r²SCAN+D4 gives CoLaGe₃ (I4mm) a longitudinal sound velocity of 5.00 km s⁻¹, a shear sound velocity of 2.86 km s⁻¹ and a θ_Debye of 358 K.
optB88-vdW predicts that Cu₂PbO₂ (C2/c) has an a-axis lattice constant of 8.199 Å, a length of lattice vector b of 8.415 Å, a c of 6.089 Å and a unit-cell angle β of 132.52 degrees. Experiment gives Cu2PbO2 (C2/c) a = 8.223, b = 8.289, c = 6.015 Å (diffraction, on the paper's own axes).
MS2 gives portlandite hydrated lime (remark: without LO-TO splitting) an ω_max(Γ) of 3739 cm⁻¹. In the lab, Ca(OH)2 (P-3m1) shows a highest zone-centre phonon of 3640 cm⁻¹ (portlandite, powder, FTIR transmittance in KBr pellet).
GGA-PBE gives rock-salt baria a c33 of 116 GPa, a c44 of 35.6 GPa and a c66 of 35.6 GPa. Experiment gives it a C44 of 34 GPa (single crystal, single-crystal ultrasonics).
r²SCAN gives zirconium tungstate (P2₁3) an average volume per atom of 17.8 Å³ per atom. In the lab, ZrW2O8 (P213) shows a volume of 17.44 Å³/atom (diffraction).
GGA-PBEsol gives MnP-type iridium monosilicide an a-axis lattice constant of 5.529 Å, a length of lattice vector b of 3.236 Å and a c of 6.261 Å. When it is measured, a = 5.558, b = 3.211, c = 6.273 Å (diffraction, on the paper's own axes).
HSE06+D3 predicts that EuF3 (Pnma) has a net magnetization of 1.50 μB/atom.
HSE predicts that MoPt2-type Pt₂V has a spin moment at the V site of 1.63 Bohr magnetons.